First-principles data

* TiPdGe [P-62m]: SevenNet-0 (machine-learned potential) volume 16.0 Å³/atom; vs expt.: volume 15.52 Å³/atom (293 K, diffraction)
* Pb3ZrTi2O9 [P4mm], N substituting for O (site 6 of 6), 1 in 18: LDA (remark: doubtful: it includes the strain energy of another functional's geometry) substitution energy 4.88 eV
* GeC3O8 [C2]: GGA-PBEsol lattice constant a 5.912 Å, lattice constant b 5.901 Å, lattice constant c 6.103 Å, β of the conventional cell 90.24 °
* PtCu3 [Pm-3m]: GGA-PBE (remark: doubtful) mean Fermi velocity 5.367 10⁵ m/s